Q: What does hybrid DFT (HSE06) give for Zn2TaN3 in Cmc21?
A: The minimum direct CB1–CB2 splitting near the CBM (HSE06, up to 5 eV) is 0.31 eV.

Task: estimate the DFT (r2SCAN) result for a (210) slab of orthorhombic La2O5Ti.
Answer: valence band maximum below the vacuum level 6.09 eV

Q: What does DD-r²SCANH with spin-orbit coupling give for monoclinic Ag2O9Ti4 in C2/m?
A: The calculated bandgap is 3.53 eV.

Task: estimate the DFT (r2SCAN) result for orthorhombic Hf6OZr3 in Cmc21.
Answer: volume 20.7 Å³ per atom

Task: estimate the DFT (PBEsol) result for a (221) slab of tetragonal GeTiZn2 in P4/mmm.
Answer: WF 4.27 eV

Q: What does r²SCAN+U give for a v_Si× center in monoclinic O3SiV in C2/c (Si-rich)?
A: The energy of formation is 5.27 eV.

Task: estimate the DFT (r2SCAN) result for a (121) slab of orthorhombic O3RhY in Pnma.
Answer: valence band maximum below the vacuum level 5.10 eV

Task: estimate the DFT (r2SCAN) result for HfZr3O in R-3 (slab: large).
Answer: F adsorption energy (r2SCAN) -3.367 eV

Q: What does r²SCAN, with faces that a learned potential relaxed and DFT didn't give for trigonal AuGa3Y2 in P3m1?
A: The 5 nm particle formation energy from slabs optimized with a machine learning potential rather than DFT is -0.581 eV/atom.

Task: estimate the DFT (r2SCAN) result for rhombohedral BiErO3 in R3c (remark: 4f levels left out).
Answer: calculated bandgap 3.55 eV

Task: estimate the r²SCAN+rVV10 result for trigonal AlGeSe3 in P-31m.
Answer: modulus of rigidity 19 GPa and Young modulus 49 GPa

Q: What does hybrid DFT (HSE06) give for beta-tantalum oxide nitride?
A: The calculated smallest direct gap is 3.40 eV, the calculated band gap in the presence of spin-orbit coupling is 3.16 eV, the mass per unit volume is 11.01 g/cm^3 and the formation energy with respect to competing phases is -38 meV atom⁻¹.
Experiment gives it a smallest direct gap of 2.67 eV (powder, optical) and a band gap of 2.5 eV (approximate value).